DFT results

Task: estimate the WC result for Y₂SbTe (P4/mmm).
Answer: computed band-gap energy 0.00 eV

Q: What does HSE06 give for CoNi5 (P-62m) (remark: doubtful: the run may have ended in a false, metastable or unconverged electronic or spin state; without LO-TO splitting)?
A: The top zone-centre optical mode is 580 cm⁻¹.

Task: estimate the OFR2 result for MoCo2Au2 (P-3m1).
Answer: net magnetization 0.53 μB per atom

Q: What does HLE16 give for Mg₂AgGaS₄ (I-42m)?
A: The orientationally averaged effective hole mass (harmonic average) is 2.804 m0.

Q: What does r2SCAN give for RbGaPH (P3m1)?
A: The formation energy is -0.47 eV per atom.

Task: estimate the r2SCAN result for NiGeO3 (R3c) (remark: not the ground state).
Answer: frequency of the lowest Γ-point optical mode (negative values denote imaginary frequencies) 197.8 cm⁻¹

Q: What does PBEsol give for HfTi₃Ge₂C₆ (P3m1)?
A: The elastic tensor component C13 is 106.9 GPa, the elastic tensor component C33 is 277.7 GPa, the elastic tensor component C44 is 29.37 GPa, the VRH Poisson's ratio is 0.353, the polycrystalline P-wave velocity is 6.465 km s⁻¹ and the polycrystalline shear wave velocity is 3.084 km s⁻¹.

Task: estimate the HSE06 result for Zr₄CdGa (I422) (-1% uniaxial deformation along [110]).
Answer: computed band-gap energy 0.00 eV

Q: What does mBEEF give for RbScC₂S₅O (P1)?
A: The computed band-gap energy is 1.58 eV.

Q: What does rVV10 give for nickel(II) telluride (R-3m)?
A: The average volume per atom is 22.2 Å^3/atom.
Experimentally, NiTe (P63/mmc) has a volume of 18.15 Å³/atom (diffraction).

Q: What does LDA give for Pt₂SO (Fmmm)?
A: The computed band-gap energy is 0.00 eV.

Q: What does r2SCAN give for A15 Mo₃Pt (Pm-3n)?
A: The D(E) averaged from about 0.4 eV below to about 0.4 eV above EF is 0.991 states/eV per atom.

Q: What does HSE06 give for CaTaO₃ (Imma)?
A: The formation energy is -2.85 eV per atom.

Q: What does PBEsol on HSE06 bands + SOC give for GaAlS₂Se (Cm) (+2.4% uniaxial deformation along [010])?
A: The orientation-averaged electron mobility at 300 K is 210.8 cm²/(V s), the μe along the stress axis at 300 K is 240.7 cm²/(V s), the average μe perpendicular to the stress direction at T = 300 K is 195.9 cm²/(V s), the μh (300 K, directional average) is 14.05 cm²/(V s), the hole mobility along the stress direction at 300 K is 26.32 cm²/(V s) and the μp (⊥ stress, avg., 300 K) is 7.918 cm²/(V s).

Task: estimate the HSE06 result for 1T-palladium diselenide (external pressure of 20 GPa).
Answer: average volume per atom 16.5 Å^3/atom
Experiment gives PdSe2 (Pbca) at ambient pressure a volume of 21.20 Å³/atom (diffraction).

Q: What does HSE06 give for Nb₄AsP₃ (Pmm2)?
A: The D(E) averaged from about 0.2 eV below to about 0.2 eV above EF is 0.098 states/eV per atom, the Voigt–Reuss–Hill shear modulus is 113.5 GPa, the E_VRH is 286.7 GPa, the VRH Poisson's ratio is 0.263, the polycrystalline P-wave velocity is 7.110 km s⁻¹ and the polycrystalline shear wave velocity is 4.033 km s⁻¹.